DFT results

MACE-MPA-0 (machine-learned potential) predicts that Zr3Bi2Sb [Cmcm] has an E$_{form}$ of -0.51 eV atom⁻¹. r²SCAN+rVV10 predicts that Ca$_{3}$SiO [Pnma] (remark: doubtful: it includes the strain energy of another functional's geometry) has an E$_{form}$ of -1.67 eV atom⁻¹. SCAN predicts that Au2Ag3 [R-3m] (remark: doubtful: it includes the strain energy of another functional's geometry) has an E$_{form}$ of -0.06 eV atom⁻¹. PBEsol predicts that Ru2CuNiAl4 [P4mm] has an E$_{form}$ of -0.57 eV atom⁻¹. LDA predicts that Mg$_{2}$PbHg$_{4}$S$_{7}$ [R3m] (remark: doubtful: it includes the strain energy of another functional's geometry) has an E$_{form}$ of -0.75 eV atom⁻¹. HSE06 gives Hf$_{6}$C$_{3}$N [C2] an E$_{form}$ of -1.03 eV atom⁻¹. PET-OMat-S (machine-learned potential) gives Sr$_{2}$CaB$_{2}$Se$_{6}$ [C2/m] an E$_{form}$ of -1.07 eV atom⁻¹. PBEsol predicts that HfRuFeGe [F-43m] has an E$_{form}$ of -0.51 eV atom⁻¹. r²SCAN+D3(BJ) predicts that Sb$_{3}$SeS [Cmcm] has an E$_{form}$ of 0.09 eV atom⁻¹. PBEsol gives CaMnO2 [P4/mmm] (remark: not the ground state) an E$_{form}$ of -2.26 eV atom⁻¹. r2SCAN gives Cu$_{3}$AsSe$_{4}$ [Pm] an E$_{form}$ of -0.13 eV atom⁻¹. When Cu3AsSe4 (I-42m) is measured, the formation enthalpy is -146.3 kJ/mol (powder, 298 K, EMF). SOGGA gives MgHg$_{4}$SeTe$_{4}$ [Imm2] an E$_{form}$ of -0.24 eV atom⁻¹. MACE-MPA-0 (machine-learned potential) predicts that BaCu4Se3 [Cmcm] has an E$_{form}$ of -0.59 eV atom⁻¹. SevenNet-0+D3(BJ) (machine-learned potential) gives ScInGaAlS$_{6}$ [R3] an E$_{form}$ of -1.10 eV atom⁻¹. r2SCAN gives TaNb$_{5}$Mo$_{6}$ [Immm] an E$_{form}$ of -0.15 eV atom⁻¹. r²SCAN-L gives CuInBr$_{4}$ [I$\bar{4}$] (remark: doubtful: it relaxed to a cell whose proportions differ from the given one's by over 8%) an E$_{form}$ of -0.85 eV atom⁻¹. PBEsol gives InSbF$_{6}$ [C2/m] an E$_{form}$ of -2.39 eV atom⁻¹. PBEsol predicts that Ba$_{2}$In$_{2}$P$_{2}$O [I4/mmm] has an E$_{form}$ of -0.89 eV atom⁻¹. HSE06 predicts that V$_{2}$N [I4$_{1}$/amd] (remark: doubtful: it includes the strain energy of another functional's geometry) has an E$_{form}$ of -0.92 eV atom⁻¹. Experiment gives V2N (P-31m) a formation enthalpy of -264.5 kJ/mol (298 K). MACE-MPA-0 (machine-learned potential) gives LuCrRh6 [P4/mmm] an E$_{form}$ of -0.34 eV atom⁻¹. LDA predicts that Na$_{2}$Sb$_{2}$TeSe$_{3}$ [P1] (remark: doubtful: it includes the strain energy of another functional's geometry) has an E$_{form}$ of -0.57 eV atom⁻¹. PBEsol gives Zr$_{3}$RhFe$_{2}$Al$_{3}$ [P$\bar{6}$2m] an E$_{form}$ of -0.57 eV atom⁻¹. HSE06 predicts that Li$_{7}$Cu [Cmmm] (remark: doubtful: it relaxed to a cell whose proportions differ from the given one's by over 8%) has an E$_{form}$ of 0.01 eV atom⁻¹. MS1 predicts that Ta$_{3}$WTi$_{2}$C$_{6}$ [P$\bar{3}$m1] (remark: doubtful: it includes the strain energy of another functional's geometry) has an E$_{form}$ of -0.53 eV atom⁻¹. GAM gives Sc$_{2}$InP [R$\bar{3}$m] an E$_{form}$ of -0.56 eV atom⁻¹. WC gives SbAl4N2As3 [I-4m2] (remark: doubtful: it includes the strain energy of another functional's geometry) an E$_{form}$ of -0.39 eV atom⁻¹. PBEsol predicts that V3Co2Pt [P4/mmm] has an E$_{form}$ of -0.29 eV atom⁻¹. BEEF-vdW gives CoRuNi$_{2}$ [Pmm2] (ordered Pmm2 structure) (remark: doubtful: it includes the strain energy of another functional's geometry) an E$_{form}$ of 0.13 eV atom⁻¹. r²SCAN+rVV10 gives Ti$_{5}$Ru$_{4}$Al [P4/mmm] an E$_{form}$ of -0.74 eV atom⁻¹. SG4 gives RuZrNbN$_{2}$ [R3m] an E$_{form}$ of -0.86 eV atom⁻¹. optPBE-vdW predicts that TaZr$_{4}$W$_{5}$ [P4/mmm] has an E$_{form}$ of 0.16 eV atom⁻¹. PBEsol+D3 predicts that InGa2AlSb4 [Aem2] (remark: doubtful: it includes the strain energy of another functional's geometry) has an E$_{form}$ of -0.09 eV atom⁻¹.